Simulation summary

Task: estimate the PBEsol result for Mo2GaC MAX phase (P63/mmc).
Answer: volume 13.0 Å³ per atom

Task: estimate the rev-vdW-DF2 result for rhombohedral ordered PbSe0.25Te0.75 (R-3m) (-3% uniaxial strain along [11-20]).
Answer: volume 33.9 Å³ per atom

Q: What does PBEsol give for GeSiN2O (Cm) (-1.5% biaxial strain in the (001) plane)?
A: The volume is 12.4 Å³ per atom.

Task: estimate the PET-OMat-S+D3(BJ) (machine-learned potential) result for orthorhombic Ta2O5 (tantalum oxide) (Pmm2) (+1.6% uniaxial strain along [010]).
Answer: volume 12.7 Å³ per atom
Measurements on unstrained Ta2O5 (Pmmm) find a volume of 12.73 Å³/atom (diffraction).

Task: estimate the LDA result for BAs (P63/mmc).
Answer: volume 17.6 Å³ per atom
In experiments on BAs (F-43m), the volume is 13.63 Å³/atom (diffraction).

Task: estimate the PBEsol result for orthorhombic ordered Hf0.5Zr0.25Ti0.25O2 (Cmmm).
Answer: volume 11.9 Å³ per atom

Q: What does PET-OMat-S (machine-learned potential) give for hexagonal intermetallic SnAl2 (P6222)?
A: The volume is 21.3 Å³ per atom.

Task: estimate the MACE-MPA-0 (machine-learned potential) result for cubic intermetallic FeMo (Pm-3m).
Answer: volume 13.4 Å³ per atom

Q: What does PET-OMAD-S+D3(BJ) (machine-learned potential) give for orthorhombic Cs2PbSnI6 (cesium lead tin iodide) (Pmc21)?
A: The volume is 39.7 Å³ per atom.

Task: estimate the PBE result for SnSiO4 (F-43m).
Answer: volume 22.9 Å³ per atom

Q: What does GFN1-xTB (tight binding) give for In4N3As (Amm2) (+1% biaxial strain in the (010) plane)?
A: The volume is 19.6 Å³ per atom.

Task: estimate the PBEsol result for rutile VO2 (P42/mnm) (-1.2% uniaxial strain along [001]).
Answer: volume 9.6 Å³ per atom
As measured, unstrained VO2 (P42/mnm) has a volume of 9.77 Å³/atom (diffraction).

Q: What does r2SCAN give for orthorhombic Hf2NbTi5Si8 (hafnium niobium titanium silicide) (Pmm2) (-1.2% biaxial strain in the (010) plane)?
A: The volume is 15.4 Å³ per atom.

Q: What does PBEsol give for triclinic ordered Sn0.25Ge0.25Si0.5O2 (P1) (+1.2% biaxial strain in the (001) plane)?
A: The volume is 15.8 Å³ per atom.

Task: estimate the PBE+D3(BJ) result for trigonal ordered MgBr1.5I0.5 (P3m1) (at 3 GPa).
Answer: volume 25.2 Å³ per atom

Task: estimate the PBE+D3(BJ) result for trigonal intermetallic Au2Cu (P-3m1) (+0.75% biaxial strain in the (0001) plane).
Answer: volume 15.6 Å³ per atom

Q: What does SevenNet-l3i5 (machine-learned potential) give for tetragonal La2CrFeO6 (lanthanum chromium iron oxide) (P4/mmm) (remark: not the ground state)?
A: The volume is 12.2 Å³ per atom.

Q: What does Tersoff (force field) give for trigonal C5Si (P3m1) (+1.5% biaxial strain in the (0001) plane) (remark: doubtful: it relaxed to a cell whose proportions differ from the given one's by over 8%)?
A: The volume is 8.6 Å³ per atom.

Task: estimate the GFN1-xTB (tight binding) result for monoclinic Co3Ni2Si10 (cobalt nickel silicide) (C2/m) (+1.2% biaxial strain in the (001) plane).
Answer: volume 14.2 Å³ per atom

Q: What does SevenNet-0 (machine-learned potential) give for tetragonal ordered Ta0.5Nb0.5Co3 (P4/mmm) (+1.2% biaxial strain in the (100) plane)?
A: The volume is 12.2 Å³ per atom.

Task: estimate the PBEsol+D3(BJ) result for rhombohedral NaSH (R3m).
Answer: volume 15.5 Å³ per atom

Q: What does PET-OMat-S (machine-learned potential) give for orthorhombic EuZnSiSe4 (Ama2) (-1% biaxial strain in the (010) plane)?
A: The volume is 26.1 Å³ per atom.

Task: estimate the PBE+D3(BJ) result for tetragonal CuSnO2 (copper tin oxide) (P4mm).
Answer: volume 15.3 Å³ per atom

Q: What does LDA give for 2H-WSe2 (P63/mmc)?
A: The volume is 19.5 Å³ per atom.
In the lab, it shows a volume of 20.15 Å³/atom (diffraction).